Computed values

When CoSeBr [Pmmn] is calculated with rVV10, the total magnetic moment per atom is 0.03 Bohr magnetons per atom. Measurements on MnCoGe (Pnma) find a saturation moment per atom of 1.387 μB (polycrystal, 5 K, SQUID magnetometry). When TiNiSi-type MnCoGe is calculated with HSEsol, the total magnetic moment per atom is 1.42 Bohr magnetons per atom. When a (112̄0) slab of indium zinc vanadium fluoride (InZnVF₆) [P312, #149] (8.0 Å film) is calculated with r²SCAN, the total magnetic moment per atom is 0.22 Bohr magnetons per atom. We ran GGA-PBEsol on BaSr₂Mn₂Si₄O₁₄ [C2, #5] and found that its total magnetic moment per atom is 0.35 Bohr magnetons per atom. When a (110) slab of V₂CrCo intermetallic [P4/mmm, #123] (4.1 Å film) is calculated with PBEsol+SOC, the total magnetic moment per atom is 0.14 Bohr magnetons per atom. When the V₄SbSe₈ (001) surface [F4̄3m, #216] (10.2 Å film) is calculated with HSE06, the total magnetic moment per atom is 0.61 Bohr magnetons per atom. When CaMnRuP2 [F222] is calculated with GGA-PBEsol, the total magnetic moment per atom is 0.16 Bohr magnetons per atom. When MnFe₄Ni₅ intermetallic [P4/m, #83] is calculated with r²SCAN, the total magnetic moment per atom is 1.87 Bohr magnetons per atom. We ran GGA-PBEsol on chromium indium selenide (CrIn₂Se₄) [Imma, #74] and found that its total magnetic moment per atom is 0.47 Bohr magnetons per atom. We ran GGA-PBEsol on a (010) slab of Rh₂CoCu₂Al₅ intermetallic [Amm2, #38] (4.2 Å film) and found that its total magnetic moment per atom is 0.00 Bohr magnetons per atom. We ran r²SCAN on a (110) slab of Rh₄CoNi₄ intermetallic [I4/mmm, #139] (10.8 Å film) and found that its total magnetic moment per atom is 1.04 Bohr magnetons per atom. We ran LDA on a (110) slab of Co₃Zn intermetallic [P4/mmm, #123] (3.6 Å film) and found that its total magnetic moment per atom is 1.21 Bohr magnetons per atom. When a (100) slab of copper iron antimonide (CuFeSb) [P4/nmm, #129] (9.6 Å film) is calculated with r²SCAN, the total magnetic moment per atom is 0.94 Bohr magnetons per atom. We ran r²SCAN on a (001) slab of silver copper fluoride (AgCuF₃) [Pnma, #62] (11.0 Å film) (remark: doubtful) and found that its total magnetic moment per atom is 0.20 Bohr magnetons per atom. When magnesium mercury manganese telluride (MgHg₂MnTe₄) [P4̄m2, #115] is calculated with r²SCAN, the total magnetic moment per atom is 0.62 Bohr magnetons per atom. When Fe₂IrRh₃Pt₃ intermetallic [Cm, #8] is calculated with HSE06 (remark: not the ground state), the total magnetic moment per atom is 1.17 Bohr magnetons per atom.